DFT results

## Ag3Pd5 (C2/m, no. 12), C2/m order with 46% unlike pairs
EAM (force field) results
energy relative to the Imm2 order: -4.920 meV/atom

## C4Cl6Ge2O4Ru (P21/c, no. 14), at 3 GPa
r2SCAN+rVV10 results
electron effective mass: 6.89 electron masses

## CoAuInSb (P2/m, no. 10)
MN12-SX results
density of states within about 0.2 eV of the Fermi level: 0.249 states/eV per atom

## Pd2In3 (P-3m1, no. 164), -1.2% biaxial strain in the (0001) plane
WC+SOC results
calculated band gap: 0.00 eV

## Ba2FePtO6 (Fm-3m, no. 225)
r2SCAN meta-GGA results
lattice constant a: 8.050 Å
density: 7.913 g/cm³
mean distance to the nearest neighbour: 2.177 Å
shortest distance from O to its first shell of neighbours: 2.008 Å
longest distance from O to its first shell of neighbours: 2.017 Å

## In4NAs3 (Pmm2, no. 25), on the lattice of In4NP3
r2SCAN meta-GGA results
density of states within about 0.2 eV of the Fermi level: 0.028 states/eV per atom

## TaNb6Co6 (R-3m, no. 166)
DFT (PBEsol) results
volume: 13.8 Å³ per atom

## Au8Ag3 (C2/m), -3% biaxial strain in the (001) plane
vdW-DF-cx results
density of states within about 0.4 eV of the Fermi level: 0.258 states/eV per atom
energy relative to the unstrained cell: 16.05 meV/atom
mean in-plane stress, positive in tension: -5.207 GPa

## Ti4AlC2O (P-6m2, no. 187)
HISS results
calculated band gap: 0.00 eV

## TiRuCu (I4mm, no. 107)
DFT (PBEsol) results
lowest optical phonon at the zone centre (negative if imaginary): 161.5 cm⁻¹

## Cd6ZnS2Se5 (R3m)
r2SCAN meta-GGA results
calculated band gap: 1.10 eV

## Ta4RhIn (I422, no. 97)
DFT (PBEsol) results
formation energy: 0.12 eV per atom

## MoO3-II, +1.5% shear strain between [100] and [010]
DFT-LDA results
remark: doubtful
electron effective mass: 1.06 electron masses

## beta-PbO2 (P42/mnm, no. 136), +1.5% shear strain between [001] and [110]
MS1 results
calculated band gap: 0.00 eV
lab value: unstrained PbO2 (β, P42/mnm): optical gap = 1.7 eV

## RbLiSe (P4/nmm, no. 129), -2.4% uniaxial strain along [100]
PBE0@PBE results
calculated smallest direct gap: 4.140 eV

## InGa2Se3 (C2/m, no. 12)
r2SCAN+D3(BJ) results
calculated band gap: 1.46 eV

## ordered BaZnSe1.5S0.5 (P1, no. 1)
PBEsol+D3(BJ) results
remark: doubtful: it includes the strain energy of another functional's geometry
energy relative to the Pm order: 1.972 meV/atom

## Al4Ir3RhCo2 (Amm2, no. 38)
MACE-MPA-0 (machine-learned potential) results
remark: without LO-TO splitting
highest zone-center phonon: 312 cm⁻¹

## C6Cl4F8N2O6 (P-1, no. 2)
rVV10 results
remark: without LO-TO splitting
highest zone-center phonon: 1758 cm⁻¹

## CaSbNO2 (I4/mcm, no. 140)
LAK results
calculated smallest direct gap: 0.392 eV

## MgTiGe2O7 (C2, no. 5)
rigid-ion Morse (force field) results
remark: without LO-TO splitting
highest zone-center phonon: 964 cm⁻¹

## TiMoN2 (R-3m)
MS2 results
density of states within about 0.2 eV of the Fermi level: 0.497 states/eV per atom
mean Fermi velocity: 5.370 10⁵ m/s

## C16F8I2 (P21/c, no. 14), at 8 GPa
rVV10 results
volume: 11.7 Å³ per atom
lab value: C16F8I2 (P21/c) at ambient pressure: volume = 15.33 Å³/atom (123 K, diffraction)

## Sn2Pb5Si (Pmm2, no. 25)
r2SCAN meta-GGA results
volume: 37.2 Å³ per atom